{"compound": "InScO2", "space_group": "Ima2", "method": "PBEsol", "volume per atom [Å3/atom]": 16}
{"compound": "Na3Cu3P2Se7S", "space_group": "P1, #1", "method": "PET-OMat-S+D3(BJ) (machine-learned potential)", "volume per atom [Å3/atom]": 22}
{"compound": "HfZrPtAu", "space_group": "P4mm, #99", "method": "HSE06", "volume per atom [Å3/atom]": 19}
{"compound": "YSc4AlN6", "space_group": "C2/m, #12", "method": "PBEsol", "volume per atom [Å3/atom]": 11}
{"compound": "α-NaHg", "method": "PBEsol", "volume per atom [Å3/atom]": 25, "observed": "volume = 25.26 Å³/atom (diffraction)"}
{"compound": "TiNb", "space_group": "P4/nmm, #129", "method": "r2SCAN", "volume per atom [Å3/atom]": 18}
{"compound": "Pb4MgS3Se2", "space_group": "I4mm, #107", "method": "r2SCAN", "volume per atom [Å3/atom]": 26}
{"compound": "LaAsTe", "space_group": "Pnma, #62", "method": "r2SCAN", "volume per atom [Å3/atom]": 29, "observed": "volume = 28.05 Å³/atom (153 K, diffraction)"}